Simulation summary

Task: estimate the PBEsol result for rock-salt titanium monocarbide (-1% uniaxial strain parallel to [001]).
Answer: lowest optical phonon at the zone centre (negative if imaginary) 536.5 cm⁻¹

Task: estimate the LDA result for antifluorite magnesium stannide [#225] (external pressure of 4.5 GPa).
Answer: computed band gap 0.00 eV
In the lab, Mg2Sn (antifluorite, Fm-3m) at ambient pressure shows a band gap of 0.21 eV (298 K).

Task: estimate the r2SCAN result for cubic Li$_2$InPb [#225].
Answer: volume 20.6 Å³ per atom

Q: What does PET-MAD-S 1.6 (machine-learned potential) give for hexagonal CoCuSn$_2$ [#187] (-3% uniaxial deformation along [11$\bar{2}$0], cell otherwise fixed)?
A: The energy relative to the unstrained cell is 6.647 meV/atom and the uniaxial stress, positive in tension is -4.189 GPa.

Q: What does PET-OMAD-S (machine-learned potential) give for orthorhombic Ta$_2$VTiSi$_4$ [#25]?
A: The volume is 14.6 Å³ per atom.

Q: What does PBE give for R-niobia (+1.5% uniaxial strain parallel to [010])?
A: The volume is 14.5 Å³ per atom.
Experimentally, unstrained Nb2O5 (C2/m) has a volume of 14.64 Å³/atom (diffraction).

Task: estimate the PBEsol result for a 2D sheet of MoSSe (+2% in-plane biaxial strain) (remark: doubtful).
Answer: ionization potential 5.26 eV

Task: estimate the PBE+D3(BJ) result for TaWS2Se2 [P3m1] (-0.8% biaxial strain in the (0001) plane).
Answer: lattice constant a 3.263 Å, lattice constant c 12.38 Å, density 8.535 g/cm³, mean distance to the nearest neighbour 2.474 Å, shortest distance from S to its first shell of neighbours 2.420 Å and longest distance from S to its first shell of neighbours 2.445 Å

Q: What does r2SCAN give for trigonal CsLi$_3$S$_2$ [#164]?
A: The lattice constant a is 5.929 Å, the density is 1.866 g/cm³, the mean distance to the nearest neighbour is 2.495 Å, the shortest distance from S to its first shell of neighbours is 2.224 Å and the longest distance from S to its first shell of neighbours is 2.224 Å.

Task: estimate the PBE result for Pt [Fm-3m].
Answer: density of states within about 0.2 eV of the Fermi level 1.907 states/eV per atom, mean Fermi velocity 4.037 10⁵ m/s, Drude plasma energy (mean over directions) 8.469 eV and resistivity times mean free path, ρλ (mean over directions) 3.582 10⁻¹⁶ Ω m²
In the lab, it shows a plasma energy of 6.6 eV (300 K, infrared Drude fit).

Q: What does MACE-MPA-0 (machine-learned potential) give for orthorhombic In$_3$Al$_2$As$_5$ [#44]?
A: The lowest optical phonon at the zone centre (negative if imaginary) is 44.68 cm⁻¹.

Task: estimate the PBE result for Sn2ZnTe3 [P-3m1].
Answer: formation energy -0.23 eV per atom

Task: estimate the LDA result for spinel Co$_2$AlO$_4$.
Answer: net magnetic moment 0.99 μB per atom

Q: What does PBEsol give for HfGeSi4O12 [C2]?
A: The computed band gap is 4.74 eV.

Q: What does HSE06@PBE give for w-boron nitride [#186] (-3% uniaxial deformation along [11$\bar{2}$0], cell otherwise fixed)?
A: The computed smallest direct gap is 9.832 eV.
Experiment gives BN (hexagonal (h-BN), P63/mmc) a smallest direct gap of 6.45 eV (film, doped, 300 K, photocurrent excitation spectroscopy).

Q: What does PET-OMat-S (machine-learned potential) give for HfTi2Si3 [Cmmm]?
A: The lowest optical phonon at the zone centre (negative if imaginary) is -48.54 cm⁻¹.

Q: What does HSE06@PBE give for monoclinic MgSnO$_2$ [#6]?
A: The computed band gap is 2.21 eV.

Task: estimate the LDA result for rhombohedral chromic oxide [#167] ([11$\bar{2}$0], [1$\bar{1}$00] shear strain component = +1.2%).
Answer: mean distance to the nearest neighbour 1.905 Å, shortest distance from Cr to its first shell of neighbours 1.904 Å and longest distance from Cr to its first shell of neighbours 1.977 Å

Task: estimate the PBE result for VTaCSi [R3m] (+1.2% biaxial strain in the (0001) plane).
Answer: strain normal to the (0001) plane -1.347 %

Q: What does GW (G₀W₀@LDA) give for tetragonal barium titanium oxide [#99]?
A: The computed smallest direct gap is 3.972 eV.
Experimentally, it has a smallest direct gap of 3.05 eV (298 K, optical absorption).

Task: estimate the PET-OMat-S (machine-learned potential) result for HfZr2TiO8 [C222] (+1.6% uniaxial strain along [001], other dimensions held).
Answer: energy relative to the unstrained cell 2.885 meV/atom and uniaxial stress, positive in tension 4.114 GPa

Task: estimate the HSE06@PBE result for a 2D sheet of hafnium diselenide (+0.8% in-plane uniaxial strain perpendicular to the shortest lattice vector).
Answer: electron affinity 4.58 eV

Q: What does WC give for cubic titania [#225] (in the ZrO$_2$ lattice)?
A: The computed smallest direct gap is 1.474 eV.
Experimentally, unstrained TiO2 (anatase, I41/amd) has a smallest direct gap of 3.98 eV (experiment quoted from earlier work).

Task: estimate the vdW-DF2 result for rhombohedral B$_4$Ge [#166].
Answer: density of states within about 0.4 eV of the Fermi level 0.019 states/eV per atom

Task: estimate the PBEsol result for Sr2HfSnO6 [P4/mmm].
Answer: formation energy -2.90 eV per atom

Q: What does LDA give for theta-CuGa2 [P4/mmm] (+1.5% biaxial strain in the (001) plane)?
A: The lattice constant a is 2.832 Å, the lattice constant c is 5.600 Å, the density is 7.507 g/cm³, the mean distance to the nearest neighbour is 2.491 Å, the shortest distance from Ga to its first shell of neighbours is 2.466 Å and the longest distance from Ga to its first shell of neighbours is 2.832 Å.
In experiments on unstrained CuGa2 (tetragonal, P4/mmm), a = 2.83, c = 5.84 Å (3-atom cell).

Task: estimate the PBE+D4 result for hexagonal Al$_2$SeS [#187].
Answer: mean electron effective mass 0.81 electron masses

Task: estimate the PBE result for YMn2Sb2 [P-3m1] (at 6 GPa).
Answer: lattice constant a 4.315 Å, lattice constant c 6.858 Å, density 6.643 g/cm³, mean distance to the nearest neighbour 2.668 Å and mean distance from the Y site to its 6 nearest neighbours 3.034 Å

Task: estimate the PBE result for MnFe2PdNi8 [P4mm].
Answer: density of states within about 0.4 eV of the Fermi level 0.862 states/eV per atom, spin polarisation near the Fermi level -43.23 % and largest spin moment on one atom 3.357 μB

Task: estimate the PET-MAD-S 1.6 (machine-learned potential) result for tetragonal Sc$_2$TaVO$_8$ [#82] (remark: without LO-TO splitting).
Answer: highest zone-center phonon frequency 796 cm⁻¹

Q: What does MACE-MPA-0 (machine-learned potential) give for hexagonal silicon dioxide [#180]?
A: The energy relative to the P213 structure is 8.90 meV/atom.

Q: What does r2SCAN give for orthorhombic Cd$_4$Mn$_2$O$_7$ [#64]?
A: The largest spin moment on one atom is 3.620 μB.